Al$_{8}$Pt$_{2}$Rh$_{3}$Ir$_{3}$ (Fmm2), Fmm2 order with 43% unlike pairs | PBEsol | formation energy: -1.0 eV per atom
Cu2HgSnS4 (I-42m), -4.5% uniaxial strain along [100], other dimensions held | HSE06 | calculated lowest direct bandgap: 0.863 eV [experiment: unstrained Cu2HgSnS4 (I-42m): band gap = 0.9 eV (powder, diffuse reflectance)]
sulphur dioxide (SO$_{2}$) (Aea2), -2% uniaxial strain along [010] | r2SCAN+D3(BJ) | reciprocal of the direction-averaged inverse hole effective mass: 1.802 m0 | energy relative to the unstrained structure: 0.603 meV per atom | axial stress under uniaxial loading (tensile positive): -0.378 GPa
C$_{2}$H$_{6}$Zn (P2$_{1}$/c) | LDA (remark: doubtful: it includes the strain energy of another functional's geometry) | formation energy: -0.1 eV per atom
PbSiC$_{2}$ (Pmm2), at 0.5 GPa | r2SCAN+rVV10 | calculated VBM–CBM gap: 0.0 eV
BaAl2Ti2O8 (P-3) | r2SCAN | bulk modulus B: 78 GPa
oxygen (O) (C2/m), at 4.5 GPa | rev-vdW-DF2 (remark: doubtful) | reciprocal of the direction-averaged inverse hole effective mass: 1.190 m0
Rh$_{5}$Ag$_{2}$ (I4/mmm) | PBEsol+DMFT | largest long-lived d-shell local moment in the paramagnetic state: 0.185 Bohr magnetons | highest instantaneous on-site magnetic moment of the d electrons: 1.328 Bohr magnetons | m*/m$_{band}$: 1.245
Fe$_{2}$Na$_{2}$OSe$_{2}$ (I4/mmm), spins up-up-down-down | LDA | largest atomic spin magnetic moment: 2.261 Bohr magnetons [experiment: Fe2Na2OSe2 (I4/mmm): ordered moment = 3 μB (powder, for Fe, 57Fe Mössbauer hyperfine field extrapolated to 0 K)]
SnMg$_{2}$Rb$_{4}$Si (Amm2) | mBEEF | reciprocal of the direction-averaged inverse hole effective mass: 1.492 m0
La$_{2}$PBr$_{2}$ (P$\bar{3}$m1) | r2SCAN+D3(BJ) | a: 4.248 angstrom | lattice parameter c: 10.05 angstrom | ρ$_{calc}$: 4.954 g/cm³ | avg. NN distance r$_{NN}$: 3.000 angstrom
CrN2 (P-6m2) | PBEsol | Debye temperature derived from elastic moduli: 1114 K
Sc$_{5}$Sb$_{4}$S (I4/m) | WC | DOS within ~0.2 eV of E$_{F}$: 0.301 states/eV per atom
Sc5SiS4 (I4/m) | PET-OMAD-S (machine-learned potential) | lowest optical-branch frequency at the BZ center (negative for an imaginary mode): 136.2 cm-1
CoPt3 (Pm-3m), +2% biaxial strain in the (110) plane | AM05 | magnetic moment: 0.7 μB per atom [experiment: unstrained Co0.25Pt0.75 (Pm-3m): saturation moment per atom = 0.61 μB]
Hf2Co3Ga (R-3m) | PBEsol | formation energy: -0.5 eV per atom
LaNbO4 (I41/amd) | SevenNet-l3i5+D3(BJ) (machine-learned potential) | G$_{H}$: 32.47 GPa | isotropic Young's modulus in the Voigt–Reuss–Hill (VRH) scheme: 88.78 GPa | C11: 187.9 GPa | C12: 51.63 GPa | C13: 76.87 GPa | C33: 228.7 GPa
Cd4HgSe2Te3 (R3m), at 2 GPa | PBEsol | atomic volume: 31 Å³ per atom
NbSi2 (Cmcm) | HSE06 | DOS within ~0.2 eV of E$_{F}$: 0.307 states/eV per atom | G$_{H}$: 92.33 GPa | isotropic Young's modulus in the Voigt–Reuss–Hill (VRH) scheme: 234.8 GPa | VRH Poisson's ratio: 0.271 | speed of sound (longitudinal, polycrystalline): 7.268 km/s | transverse sound velocity v$_{t}$ of the polycrystalline aggregate: 4.072 km/s [experiment: NbSi2 (P6222): shear modulus = 153.2 GPa (single crystal, resonant ultrasound spectroscopy), Young's modulus = 362 GPa; NbSi2 (P6422): Poisson's ratio = 0.18 (single crystal, isotropic average of resonant ultrasound elastic constants)]
L10 GaMn (P4/mmm), +3% uniaxial strain along [110] | PBEsol+DMFT (remark: not the ground state) | largest long-lived d-shell local moment in the paramagnetic state: 2.400 Bohr magnetons | highest instantaneous on-site magnetic moment of the d electrons: 2.866 Bohr magnetons
Au$_{5}$Ba (P6/mmm) | LAK | DOS within ~0.2 eV of E$_{F}$: 0.463 states/eV per atom
Al$_{4}$Ga$_{2}$P$_{5}$As (Cm), +2% biaxial strain in the (001) plane | GFN1-xTB (tight binding) | atomic volume: 22 Å³ per atom
C2N2S2Se (Pnma), at 1.5 GPa | N12 | calculated lowest direct bandgap: 2.204 eV
Au$_{5}$Mg (P$\bar{6}$2m) | HSE06 | DOS within ~0.2 eV of E$_{F}$: 0.224 states/eV per atom